compound & space group & case & functional & remark & result & observed \\
\hline
Bi2Te3-type In$_{2}$Te$_{3}$ & - & - & AM05+SOC & - & calculated band-gap energy 0.00 eV & In2Te3 (α, F-43m): band gap 1.2 eV (0 K) \\
Pt5Sn & P-1 & - & DFT-LDA & - & D(E) averaged from about 0.4 eV below to about 0.4 eV above E$_{F}$ 0.810 states/eV per atom & - \\
15R-SiC & - & -0.8% biaxial strain in the (11-20) plane & non-SCC DFTB (tight binding) & - & V/N 10.4 Å³/atom & unstrained SiC (P3m1): volume 10.33 Å³/atom (diffraction) \\
Na$_{3}$TeF & Pm$\bar{3}$m, #221 & -0.8% biaxial strain in the (001) plane & DFT-LDA & - & lowest zone-center optical phonon frequency (negative if imaginary) 117.6 cm-1 & - \\
MgSnO$_{3}$ & P2$_{1}$/m, #11 & -2.4% uniaxial strain along [010] & PET-OMat-S (machine-learned potential) & - & lowest zone-center optical phonon frequency (negative if imaginary) 87.33 cm-1 & - \\
YAlO$_{3}$ perovskite & - & -1.6% biaxial strain in the (001) plane & PET-MAD-S 1.6 (machine-learned potential) & - & V/N 10.0 Å³/atom & unstrained YAlO3 (P63/mmc): volume 12.34 Å³/atom (diffraction) \\
Ca$_{2}$HgI$_{4}$ & R$\bar{3}$m, #166 & - & optB86b-vdW & - & E$_{f}$ -1.69 eV atom⁻¹ & - \\
Ta$_{3}$Mg & P4/mmm, #123 & - & HSE06 hybrid DFT & - & bulk modulus B 113 GPa & - \\
IrGe$_{2}$ & Pnnm, #58 & - & r2SCAN meta-GGA & - & mass per unit volume 10.90 g/cm^3; mean NN distance 2.493 Å; unit-cell parameter a 5.867 Å; length of lattice vector b 6.042 Å; lattice constant c 2.901 Å; average distance from the Ir site to its 6 nearest neighbors 2.500 Å & - \\
AgAlSiSe$_{4}$ & I$\bar{4}$, #82 & - & SCAN & - & calculated band-gap energy 2.50 eV & - \\
SnMo3S2Se6 & P3m1 & - & rVV10 & without LO-TO splitting & top zone-centre optical mode 400 cm-1 & - \\
CoSi2 & I4/mcm & at 1.5 GPa & HSE06 hybrid DFT & without LO-TO splitting & top zone-centre optical mode 450 cm-1 & - \\